Calculated properties

Task: estimate the r2SCAN result for ScGaGe in P63/mmc.
Answer: electronic density of states near the Fermi level (within about 0.2 eV) 0.489 states/eV per atom

Measurements on Ta2O5 (C2/c) find a = 12.785, b = 4.854, c = 5.528 Å (X-ray powder diffraction, on the paper's own axes). Measurements on Ta2O5 (tetragonal (high)) find a density of 8.5 g/cm³.
Task: estimate the PBE result for B-Ta2O5 in C2/c.
Answer: mass density 8.444 g/cm3, average nearest-neighbor distance 1.907 Å, length of lattice vector a 12.94 Å, unit cell dimension b 4.928 Å, lattice parameter c 5.595 Å and angle between the a and c axes of the conventional cell 103.1 °

Q: What does PET-OMAD-S (machine-learned potential) give for TiAs in Fm-3m?
A: The K_0 is 121 GPa.

Task: estimate the PBE result for NbRuPb2O6 in P4/mmm (+2% biaxial strain in the (001) plane).
Answer: magnetization M 0.11 Bohr magnetons per atom

Q: What does PBE+U give for PdMn2O4 in Pbam?
A: The magnetization M is 0.00 Bohr magnetons per atom.

Q: What does PBE give for ZrSrTe3 in P63/mmc (on the lattice of BaZrTe3) (remark: doubtful)?
A: The electronic density of states near the Fermi level (within about 0.2 eV) is 0.410 states/eV per atom.

Q: What does PBE+U give for Cr2Ge2O7 in C2/m?
A: The atomic volume is 11.9 Å³ per atom.

Q: What does PBE give for Zr2HfO6 in C2 (-2% uniaxial strain along [001])?
A: The calculated E_g (direct) is 4.654 eV.

Task: estimate the TPSS result for Ta4HfC2N3 in R3m (at 8 GPa).
Answer: calculated E_g 0.00 eV

Q: What does PBEsol give for AlMo4Mg in C2/m (+1.2% biaxial strain in the (001) plane)?
A: The atomic volume is 16.1 Å³ per atom.

Task: estimate the PET-MAD-S 1.6+D3(BJ) (machine-learned potential) result for Sb2Te3 in R-3m (+1.5% biaxial strain in the (0001) plane).
Answer: min. optical phonon freq. at Γ (imag. as negative) 50.15 1/cm

Task: estimate the vdW-DF-cx result for Zr2S3Se in P3m1.
Answer: m_h* (harmonic average over directions) 0.302 m0

Q: What does MACE-MPA-0 (machine-learned potential) give for CuPt-ordered In2PAs in R3m (+2% biaxial strain in the (0001) plane, other dimensions held) (remark: without LO-TO splitting)?
A: The highest phonon wavenumber at q = 0 (without LO–TO splitting) is 279 1/cm.

Task: estimate the PBE result for Sr2ZrPbO6 in P4/mmm.
Answer: formation energy -2.44 eV per atom

Task: estimate the PBEsol result for ZnGeN2 in R3m (at 5 GPa).
Answer: length of lattice vector a 3.153 Å, lattice parameter c 15.61 Å, mass density 6.156 g/cm3, average nearest-neighbor distance 1.858 Å, longest N–X distance (X = first-shell neighbor) 2.049 Å and volume change -2.835 %

Task: estimate the rev-vdW-DF2 result for Sn3C2Ge in Imm2.
Answer: atomic volume 19.9 Å³ per atom

Task: estimate the PBEsol result for AgLi2HF2 in P-3m1 (-2.25% biaxial strain in the (0001) plane).
Answer: electronic density of states near the Fermi level (within about 0.2 eV) 0.092 states/eV per atom, E_strained − E_unstrained 4.125 meV per atom and mean in-plane stress (negative in compression) -3.096 GPa

Task: estimate the PBE result for Al2In2As2SbP in Pm (+2% biaxial strain in the (100) plane).
Answer: E_strained − E_unstrained 5.407 meV per atom and mean in-plane stress (negative in compression) 1.567 GPa

Task: estimate the r2SCAN+rVV10 result for a nanosheet of Sn3SSe3Te2.
Answer: calculated E_g 0.24 eV

Task: estimate the SevenNet-l3i5 (machine-learned potential) result for CuCoZr2 in Pm (-0.75% uniaxial strain along [001]).
Answer: E_strained − E_unstrained 0.106 meV per atom and uniaxial stress σ (positive in tension) -0.267 GPa

Q: What does Stillinger-Weber (force field) give for Cd5Se4Te in I-4m2?
A: The VRH shear modulus G is 27.71 GPa, the polycrystalline Young's modulus (Hill) is 70.25 GPa, the single-crystal elastic constant C11 is 87.39 GPa, the single-crystal elastic constant C12 is 26.34 GPa, the single-crystal elastic constant C13 is 36.12 GPa and the single-crystal elastic constant C33 is 81.60 GPa.

Task: estimate the PBEsol result for Mg5CoO6 in P3m1.
Answer: atomic volume 11.7 Å³ per atom

Task: estimate the PBEsol result for LiGeTaO5 in C2/c (-1.2% uniaxial strain along [010]) (remark: doubtful).
Answer: m_h* (harmonic average over directions) 3.759 m0

Q: What does PBE give for SrCuPt in Imma?
A: The formation energy is -0.49 eV per atom.

Task: estimate the SCAN result for InScO3 in R-3c.
Answer: average electron effective mass 0.36 m0

Q: What does LDA give for Si5C3Ge2 in R3m (+1% biaxial strain in the (0001) plane)?
A: The electronic density of states near the Fermi level (within about 0.2 eV) is 0.216 states/eV per atom.

Q: What does PET-OMat-S (machine-learned potential) give for NbTaC2 in P-6m2 (-1.6% biaxial strain in the (0001) plane) (remark: without LO-TO splitting)?
A: The highest phonon wavenumber at q = 0 (without LO–TO splitting) is 663 1/cm.

Q: What does PBEsol give for Mo3W in P2/m (-3% biaxial strain in the (001) plane)?
A: The electronic density of states near the Fermi level (within about 0.2 eV) is 0.589 states/eV per atom, the E_strained − E_unstrained is 43.94 meV per atom and the mean in-plane stress (negative in compression) is -15.21 GPa.

Q: What does PBE give for Bi2Ni2Tb3Sb in P63/mmc?
A: The atomic volume is 24.4 Å³ per atom.

Task: estimate the PBE result for RbLiBi2O6 in R32 (remark: doubtful: it includes the strain energy of another functional's geometry).
Answer: formation energy -1.00 eV per atom

Task: estimate the PBEsol result for SiGe3 in P3m1 (+3% biaxial strain in the (0001) plane).
Answer: calculated E_g 0.00 eV

Task: estimate the r2SCAN result for GaYO3 in R-3c.
Answer: m_h* (harmonic average over directions) 1.130 m0